How well do first-principles methods describe Dy4CrGa12 (Im-3m)?

Volume: calculated: r2SCAN 18.61 Å³/atom | lab: 18.53 Å³/atom (295 K, diffraction)